PBE+D3(BJ) gives cadmium selenide [P4/nmm] a mean atomic volume of 24.2 Å^3/atom. Measurements on CdSe (P63mc) find a volume of 28.05 Å³/atom (diffraction). PBEsol gives Co2NiCu2 [P3m1] a largest atomic spin magnetic moment of 1.616 μB. PBEsol predicts that Al3GaTeSeS2 [P1] (remark: doubtful) has a CBM effective mass of 0.43 m_0. r²SCAN predicts that a slab cut parallel to the (10-10) plane of CrFe2 (thickness ≈ 10 Å, indexed as {211} in the underlying cubic cell) (remark: doubtful) has a magnetic moment per atom of 1.39 μB per atom.